DFT results

Co1 Fe1 Mn2 Ni12 (I4/mmm, #139); PBE+rVV10L; DOS within ~0.4 eV of EF: 1.024 states/eV per atom; spin polarisation near the Fermi level: -37.02 %; maximum site-projected spin moment: 3.249 μ_B
tetragonal SiS2 (I-42d), (110) surface, 11.7 Å film; r²SCAN; E_vac − E_CBM: 4.21 eV
ordered Cd0.375Hg0.125Zn0.5Se (R3m, #160); r2SCAN+rVV10 (remark: doubtful: it includes the strain energy of another functional's geometry); formation energy per atom: -0.67 eV per atom
TaWO4 (Cmmm); GGA-PBE; lattice constant a: 7.054 Å; unit-cell parameter b: 7.098 Å; c-axis length: 2.789 Å; mass density: 10.20 g cm⁻³; mean distance to the closest neighbouring atom: 2.011 Å; closest atom–atom distance: 1.989 Å
TaN (P-62m); GGA-PBEsol; volume: 11.2 Å3/atom [experiment: volume 11.34 Å³/atom (diffraction)]
Ga1 Sb3 Se4 Te2 (Cm, #8); r2SCAN+D4 (remark: doubtful: it includes the strain energy of another functional's geometry); formation energy per atom: -0.25 eV per atom
Mg2TiGeO6 (R3); GW (G₀W₀@PBE); theoretical electronic band gap: 5.64 eV
L10 NiFe(110) slab (P4/mmm, #123), 14.0 Å film; MACE-MPA-0 (machine-learned potential); E_surf: 2.59 J/m2
Al5 Cu2 Ni3 (P4/mmm, #123); WC; DOS within ~0.2 eV of EF: 0.271 states/eV per atom
CaZn2Ge2 (P4/nmm), (100) surface, 4.2 Å film; GGA-PBEsol; work function φ: 4.05 eV
Co3 Pd1 Si4 (R3, #146), Ga at the Co position (GaCo), 1 in 12; r²SCAN (remark: doubtful: it includes the strain energy of another functional's geometry); substitution energy: 3.10 eV
TaMnSi4 (C2/m), (100) surface, 3.9 Å film; GGA-PBEsol; work function φ: 4.62 eV